Computed values

crystal, space group, case, method, computed Eg [eV], observed
BaSr2TeSeS, P1, 2 + 2 superlattice, r2SCAN, 2.3, -
TiSnSe4 (titanium tin selenide), C2/m, -, HSE06+D3(BJ), 0.0, -
BaSrMg2Si2 (barium strontium magnesium silicide), P4mm, -, HSE06, 0.0, -
Sr3MgSe2S2, P4mm, 2 + 2 superlattice, PBEsol, 2.0, -
Pt-Zn compound PtZn3, I4/mmm, -, optB88-vdW, 0.0, -
Ti-Ta compound Ti3Ta, Pmmn, -, r2SCAN, 0.0, "Ti3Ta (phase not stated): band gap 0 eV (a metal, no gap)"
CaPbTl2Se2Br2, R3m, 2 + 2 superlattice, LDA, 0.7, -
BaCaMg4Sb4 (barium calcium magnesium antimonide), Cmmm, 1 + 1 superlattice, SG4, 0.0, -
SrCdBiH (strontium cadmium bismuth hydride), P4/nmm, -, HSE06, 1.0, -
Mn2SSe2, -, two-dimensional (2D) nanosheet, HSE12s, 0.0, -
Sc-Co-Al compound ScCo2Al2, I4/mmm, -, HSE06, 0.0, -
Sr2CuO3 (strontium copper oxide), Immm, -, PBEsol+DMFT, 0.0, "optical gap 1.5 eV (roughly, the absorption edge, at an unstated temperature)"